Calculated properties

At the GGA-PBEsol level, Cs<sub>2</sub>HgI<sub>4</sub> in P2<sub>1</sub> shows an average volume per atom of 47.5 Å³/atom. As measured, it has a volume of 50.80 Å³/atom (diffraction).
At the MACE-MPA-0+D3(BJ) (machine-learned potential) level, Al<sub>4</sub>AsSb<sub>3</sub> in P-43m shows an average volume per atom of 27.2 Å³/atom.
At the PBE+U level, Co<sub>2</sub>F<sub>9</sub>FeRb<sub>3</sub> in P6<sub>3</sub>/mmc shows an average volume per atom of 15.5 Å³/atom.
At the GGA-PBEsol level, PdNi3GeSi3 in Pm shows an average volume per atom of 12.8 Å³/atom.